First-principles data

In₃Al₃As₂Sb₄ (P3m1) | SOGGA11 | cell volume per atom 30.1 Å3/atom
rock-salt NaBr (Fm3̄m), external pressure of 3 GPa | r2SCAN meta-GGA | cell volume per atom 23.5 Å3/atom; vs observed: NaBr (Fm-3m) at ambient pressure: volume 26.64 Å³/atom (diffraction)
Rh₃Hg₂Sb (rhodium mercury antimonide) (P3̄m1) | SevenNet-l3i5 (machine-learned potential) (remark: without LO-TO splitting) | maximum zone-center phonon frequency (no LO-TO splitting) 161 cm⁻¹
Y2ZrP3 (I4/mmm), +1% biaxial strain in the (001) plane | r2SCAN meta-GGA | cell volume per atom 21.6 Å3/atom
Pt8Ag (I4/mmm) | DFT (PBEsol) | bulk modulus 266 GPa
PdCu2 (C2/m), at 4 GPa | EAM (force field) | cell volume per atom 12.6 Å3/atom
Ca₂PdNiZn intermetallic (Imm2), external pressure of 5 GPa | r2SCAN meta-GGA | length of lattice vector a 4.117 Å | b lattice parameter 8.469 Å | lattice parameter c 5.394 Å | ρ 5.486 g/cm3 | avg. NN distance r_NN 2.626 Å | minimum first-shell coordination distance d_min of Pd 2.567 Å
Ti2TaNbCu8 (C2/m), -2% biaxial strain in the (010) plane | DFT (PBEsol) | cell volume per atom 12.6 Å3/atom